Calculated properties

At the r2SCAN+rVV10 level, the (120) surface of MgGa2Te2Se2 (C2) shows a surface formation energy of 0.57 J m-2.
At the the study of doping limits (r2SCAN, against HSE06's band edges) level, Al4GeO8 (C2/m) shows an n-type doping limit below the conduction band minimum of 2.21 eV and a p-type dopability limit above the valence band edge of 1.79 eV.
According to the study of a defect (r2SCAN+rVV10, against HSE06's band edges, with one trapped carrier's self-interaction removed), the point defect As_{S} in ordered CdSe0.8S0.2 (P3m1) has a ΔHf of the defect at EF = E_VBM + Eg/2 in its most favorable growth limit of 0.82 eV.
As measured, BS (R-3m) has an optical gap of 3.1 eV (rhombohedral (r-BS), powder, absorption onset at 400 nm, p-type, UV-vis absorption). At the rev-vdW-DF2 level, r-BS (R-3m) shows a computed band-gap energy of 1.97 eV.
Measurements on Cu3TaS4 (P-43m) find a band gap of 2.75 eV (powder, optical measurement). According to HSE06, sulvanite Cu3TaS4 has a computed direct gap Eg^dir of 3.48 eV, a computed band-gap energy (incl. SOC) of 2.93 eV, a mass per unit volume of 4.78 g/cm^3 and a formation energy with respect to competing phases of -88 meV atom⁻¹.
According to r2SCAN+rVV10, ordered Mg0.6Hg0.4Se (I-4m2) has a mean atomic volume of 27.1 A^3/atom.
At the r²SCAN level, Ca2HgZnS4 (I-42m) shows a modulus of rigidity (G) of 8 GPa and a Young's modulus (Y) of 24 GPa.
According to r2SCAN+rVV10, Ba4TiP4 (P-43n) has a computed band-gap energy of 1.28 eV.
According to HSE06, Ca3HfV12O32 (C2/m) has a computed band-gap energy of 1.67 eV.
At the the study of a defect (r2SCAN, against HSE06's band edges) level, the point defect As_{Ti} in Pb8Zr5Ti3O24 (Pm) shows a ΔHf of the defect at EF = E_VBM + Eg/2 in its most favorable growth limit of 1.17 eV.
According to r²SCAN, La36CrW5O72 (P-1) has a computed band-gap energy of 1.32 eV.
According to r2SCAN+rVV10, SnTe2 (P-3m1) has a modulus of rigidity (G) of 10 GPa and a Young's modulus (Y) of 25 GPa.
At the r2SCAN+rVV10 level, AgHgS (C2/m) shows a modulus of rigidity (G) of 8 GPa and a Young's modulus (Y) of 22 GPa.
At the r²SCAN level, Nb15C8Sb (Cm) shows a ΔHf of -0.45 eV atom⁻¹.
At the r2SCAN+rVV10 level, Ba3Al2P4 (Pnma) shows a modulus of rigidity (G) of 27 GPa and a Young's modulus (Y) of 69 GPa.
At the r²SCAN level, the (100) surface of SmNi2Sn2 (P21/m) (no spin) shows an electron work function of 4.25 eV.